Compound	Symmetry	System	observed	Functional	Remark	Result
BaLa2Ru	R3m	-	-	optB88-vdW+SOC	-	density of states within about 0.2 eV of the Fermi level 0.734 states/eV per atom
YRh3B2	P6/mmm, no. 191	-	-	r2SCAN meta-GGA	-	density of states within about 0.2 eV of the Fermi level 0.375 states/eV per atom; Drude plasma energy (mean over directions) 4.971 eV; Drude plasma energy (in the basal plane) 2.909 eV; Drude plasma energy (along c) 7.563 eV; resistivity times mean free path, ρλ (mean over directions) 12.49 10⁻¹⁶ Ω m²; resistivity times mean free path, ρλ (in the basal plane) 29.94 10⁻¹⁶ Ω m²
L12 CrPd3	-	-	-	DFT-LDA	not the ground state	density of states within about 0.2 eV of the Fermi level 1.407 states/eV per atom; mean Fermi velocity 2.466 10⁵ m/s; spin polarisation near the Fermi level 60.51 %; largest spin moment on one atom 2.556 μB
TiPt6Pd	P4/mmm, no. 123	at a pressure of 15 GPa	-	HSE06 hybrid DFT	-	density of states within about 0.2 eV of the Fermi level 0.632 states/eV per atom
PdIn2	R-3m, no. 166	-	-	OFR2	-	density of states within about 0.2 eV of the Fermi level 0.386 states/eV per atom; mean Fermi velocity 8.848 10⁵ m/s
B20 PtAl	P2_13, no. 198	-	-	DFT-LDA	-	density of states within about 0.2 eV of the Fermi level 0.198 states/eV per atom
LaCu2Zn3	P6/mmm, no. 191	-	-	PBEsol+SOC	-	density of states within about 0.2 eV of the Fermi level 0.505 states/eV per atom
Nb2MoPt	P4/mmm, no. 123	-	-	HSE06 hybrid DFT	-	density of states within about 0.2 eV of the Fermi level 0.744 states/eV per atom; mean Fermi velocity 4.631 10⁵ m/s
ordered TaSi1.5Ge0.5C2	R3m, no. 160	at a pressure of 6 GPa	-	LAK	-	density of states within about 0.2 eV of the Fermi level 0.216 states/eV per atom
MgMoCu2	P4/mmm, no. 123	-	-	HISS	-	density of states within about 0.2 eV of the Fermi level 0.344 states/eV per atom; mean Fermi velocity 6.734 10⁵ m/s
VWSi2C4	P3m1, no. 156	-	-	r²SCAN+SOC	-	density of states within about 0.2 eV of the Fermi level 0.311 states/eV per atom
HfTaIn4	P4/mmm, no. 123	biaxially strained by -1% in the (001) plane	-	r²SCAN-L	-	density of states within about 0.2 eV of the Fermi level 0.437 states/eV per atom; energy relative to the unstrained cell 2.165 meV/atom; mean in-plane stress, positive in tension -1.876 GPa
Mo4Pt3Cu	Cmm2, no. 35	-	-	r²SCAN+rVV10	-	density of states within about 0.2 eV of the Fermi level 0.618 states/eV per atom
TiIrGe	P-6m2, no. 187	under uniaxial strain of +1.5% in the [0001] direction	-	v2-sregTM	-	density of states within about 0.2 eV of the Fermi level 0.733 states/eV per atom; mean Fermi velocity 3.826 10⁵ m/s
BaNiSn3	I4mm, no. 107	biaxially strained by -2% in the (001) plane	-	r2SCAN meta-GGA	-	density of states within about 0.2 eV of the Fermi level 0.331 states/eV per atom; energy relative to the unstrained cell 8.292 meV/atom; mean in-plane stress, positive in tension -2.671 GPa
L12 Fe3Pt	-	-	ordered moment 2.7 μB (for Fe)	r2SCAN meta-GGA	-	density of states within about 0.2 eV of the Fermi level 0.943 states/eV per atom; mean Fermi velocity 3.086 10⁵ m/s; spin polarisation near the Fermi level -79.49 %; largest spin moment on one atom 3.089 μB
ordered MnIn0.5Al0.5	P4/mmm, no. 123	-	-	PBEsol+SOC	-	density of states within about 0.2 eV of the Fermi level 0.430 states/eV per atom; largest spin moment on one atom 2.435 μB; largest orbital moment on one atom, in size 0.023 μB
2H-tantalum(IV) selenide	P6_3/mmc, no. 194	under uniaxial strain of +0.8% in the [1-100] direction	-	SCAN	-	density of states within about 0.2 eV of the Fermi level 0.788 states/eV per atom
Ca2In3Sn	Cm	-	-	r2SCAN meta-GGA	-	density of states within about 0.2 eV of the Fermi level 0.347 states/eV per atom; Drude plasma energy (mean over directions) 3.571 eV; resistivity times mean free path, ρλ (mean over directions) 26.46 10⁻¹⁶ Ω m²
LaMoN2	P4/mmm, no. 123	-	-	TM	-	density of states within about 0.2 eV of the Fermi level 0.337 states/eV per atom; mean Fermi velocity 6.500 10⁵ m/s
Ru2CuAl	P4mm, no. 99	-	-	LDA (VWN)	-	density of states within about 0.2 eV of the Fermi level 0.610 states/eV per atom; mean Fermi velocity 2.316 10⁵ m/s
ZrMo5	P4/mmm, no. 123	-	-	LDA+U+SOC	-	density of states within about 0.2 eV of the Fermi level 0.611 states/eV per atom
ScZrRu2	Fm-3m	-	-	TM	-	density of states within about 0.2 eV of the Fermi level 0.433 states/eV per atom; mean Fermi velocity 6.612 10⁵ m/s
In2Bi	P6_3/mmc, no. 194	-	-	DFT-LDA	-	density of states within about 0.2 eV of the Fermi level 0.424 states/eV per atom
Sn2Si2CGe3	Pmm2, no. 25	-	-	r2SCAN meta-GGA	-	density of states within about 0.2 eV of the Fermi level 0.111 states/eV per atom; shear modulus (Hill average) 48.50 GPa; Young's modulus (Hill average) 121.2 GPa; Poisson's ratio (Hill average) 0.249; Vickers hardness (empirical estimate) 7.323 GPa; longitudinal speed of sound in a polycrystal 5.341 km/s
AuAl3P4	P3m1, no. 156	-	-	rSCAN	-	density of states within about 0.2 eV of the Fermi level 0.278 states/eV per atom
MnCu2Ga	Fm-3m	-	-	DFT-LDA	-	density of states within about 0.2 eV of the Fermi level 0.377 states/eV per atom; mean Fermi velocity 6.666 10⁵ m/s; spin polarisation near the Fermi level -5.83 %; largest spin moment on one atom 3.145 μB
Al3B2As4Sb	R3m	-	-	DFT-LDA	-	density of states within about 0.2 eV of the Fermi level 0.083 states/eV per atom
Pd5Pt	P4/mmm, no. 123	lattice fixed to that of Pd5Ni	-	r2SCAN meta-GGA	-	density of states within about 0.2 eV of the Fermi level 1.905 states/eV per atom
TiPdGe	P-62m, no. 189	under uniaxial strain of +0.5% in the [11-20] direction	-	N12	-	density of states within about 0.2 eV of the Fermi level 0.488 states/eV per atom; energy relative to the unstrained cell 0.150 meV/atom; uniaxial stress, positive in tension 0.809 GPa
Y4PAsBiSb	P2/m, no. 10	-	-	rev-vdW-DF2	-	density of states within about 0.2 eV of the Fermi level 0.163 states/eV per atom
CrMn2Pd	Fm-3m	-	-	DFT (PBEsol)	doubtful	density of states within about 0.2 eV of the Fermi level 1.150 states/eV per atom; mean Fermi velocity 2.692 10⁵ m/s; spin polarisation near the Fermi level -5.78 %; largest spin moment on one atom 3.251 μB